First-principles data

We ran DFT-PBE on TiSiGe<sub>2</sub> [#115] (superlattice with 1/1 periodicity) and found that its ΔE<sub>f</sub> is 0.35 eV atom⁻¹.
Experimentally, AlN (P63mc) has a volume of 10.43 Å³/atom (diffraction). We ran DFT-PBE on wurtzite AlN [#186] and found that its average volume per atom is 10.7 Å3/atom.
We ran WC on a sheet of BiSbSeTe<sub>2</sub> (bilayer, one layer rotated by 180°, Te directly above Se) and found that its calculated E<sub>g</sub> is 0.43 eV.
We ran r2SCAN+D3(BJ) on a sheet of InGaSe<sub>2</sub> (remark: doubtful) and found that its EA is 4.12 eV.
We ran r2SCAN+D3(BJ) on Zn<sub>2</sub>SSe [#156] (remark: doubtful: it includes the strain energy of another functional's geometry) and found that its ΔE<sub>f</sub> is -0.92 eV atom⁻¹.
When α-FeSO<sub>4</sub> is calculated with DFT-HSE06, the calculated E<sub>g</sub> is 3.87 eV.
We ran DFT-PBEsol on HgZnSeTe [#160] and found that its ΔE<sub>f</sub> is -0.33 eV atom⁻¹.
Experimentally, SiC (2H, P63mc) has a band gap of 3.3 eV (298 K, indirect, approximate). When SiC [#187] is calculated with DFT-HSE06, the calculated E<sub>g</sub> is 2.38 eV.
We ran mBJ on Sr<sub>2</sub>Ca<sub>2</sub>As<sub>2</sub>O [#35] (superlattice with 2/2 periodicity) and found that its m<sub>e</sub>* is 0.36 mₑ.
When Zr<sub>4</sub>CN<sub>3</sub> [#12] is calculated with PET-OMAD-S (machine-learned potential), the ΔE<sub>f</sub> is -1.75 eV atom⁻¹.
We ran DFT-PBEsol on ScInB<sub>2</sub>N<sub>4</sub> [#156] (superlattice with 2/2 periodicity) and found that its volumetric mass density is 4.827 g/cm^3, its average distance from each atom to its closest neighbor is 1.697 angstrom, its lattice parameter along the a axis is 3.046 angstrom, its lattice constant c is 20.32 angstrom, its average bond length from Sc to its 4 closest atoms is 2.009 angstrom and its average bond length from In to its 4 closest atoms is 2.071 angstrom.
We ran r2SCAN+rVV10 on Sn2Ge2SSeTe2 [Pm] (2 + 2 superlattice) and found that its ΔE<sub>f</sub> is -0.22 eV atom⁻¹.